InGaNAs in P3m1 | PBE | volume 19.8 Å³ per atom
Sn₂SSe in R-3m | rSCAN (remark: doubtful: it includes the strain energy of another functional's geometry) | formation energy -0.40 eV per atom
CdHgBr4, sheet, +1.6% uniaxial strain in its plane, at right angles to a shortest lattice vector | PBE | mean electron effective mass 0.48 electron masses
ScIn₂AlO₆ in R3 | MS2 (remark: doubtful: it includes the strain energy of another functional's geometry) | formation energy -2.57 eV per atom
Sb₂FeGaO₆ in R3 | PBEsol | largest spin moment on one atom 3.919 μB
GdMn₄P₁₂ in Im-3 | PBE+U | net magnetic moment 0.13 μB per atom
SrPd₂As₂ in I4/mmm, at 8 GPa | PBE | density of states within about 0.2 eV of the Fermi level 0.368 states/eV per atom
wurtzite CdSe in P6₃mc, +1.5% biaxial strain parallel to (0001), zero out-of-plane strain | PBE | lowest optical phonon at the zone centre (negative if imaginary) 36.50 cm⁻¹
SnCSi₂O₈ in C2, (010) plane strained biaxially by +1.5% | PBE | mean electron effective mass 0.69 electron masses
GaS, ultrathin sheet | PBE+D3(BJ) (remark: doubtful) | hole mass (harmonic mean over directions) 3.015 m_e
CsCl-type LiAu in Pm-3m, +3% shear strain between [001] and [110] | PBE | density of states within about 0.2 eV of the Fermi level 0.248 states/eV per atom
InCu₇O₄ in C2/m | HSE03 | theoretical band gap 1.18 eV
WMo₃S₃Se₅ in P3m1 | rev-vdW-DF2 (remark: doubtful: the gap is so narrow that the bands may be inverted) | hole mass (harmonic mean over directions) 0.953 m_e
Na3LiBr4 in P-43m | PBE | density 2.463 g/cm³ | mean distance to the nearest neighbour 2.691 Å | lattice constant a 6.437 Å | mean distance from the Br site to its 4 nearest neighbours 2.792 Å
GeSiO₄ in Cmmm | rigid-ion Morse (force field) (remark: without LO-TO splitting) | highest zone-center phonon frequency 1003 cm⁻¹
hcp Al | r2SCAN (remark: without LO-TO splitting) | highest zone-center phonon frequency 334 cm⁻¹
Ge₄SiC₃ in P3m1 | PBE | formation energy 0.37 eV per atom
monoclinic CsH₂PO₄ in P2₁/m | r2SCAN (remark: without LO-TO splitting) | highest zone-center phonon frequency 2956 cm⁻¹ [experiment: CsH2PO4 (P21): highest zone-centre phonon 2680 cm⁻¹ (80 K, Raman)]
Cs₂Cr₆O₁₃ in C2/m | r2SCAN | net magnetic moment 0.57 μB per atom
CaMgGe₂Si₂ in R3m, -3% [1-100] uniaxial strain | PET-MAD-S 1.6 (machine-learned potential) | volume 21.0 Å³ per atom
MgCdZn₂O₄ in Amm2, +2% [100] uniaxial strain | PBE | lattice constant a 3.422 Å | lattice constant b 7.923 Å | lattice constant c 8.300 Å | density 4.892 g/cm³ | mean distance to the nearest neighbour 2.021 Å | shortest distance from Zn to its first shell of neighbours 1.997 Å
Sr₂HfZrO₆ in Pmm2, at 12 GPa | r2SCAN (remark: doubtful) | hole mass (harmonic mean over directions) 1.205 m_e
ScPtCdAl in F-43m | PBEsol | density 9.094 g/cm³ | mean distance to the nearest neighbour 2.823 Å | lattice constant a 6.520 Å | mean distance from the Pt site to its 8 nearest neighbours 2.823 Å
SiSn in P6₃mc | PET-OMAD-S (machine-learned potential) | volume 26.9 Å³ per atom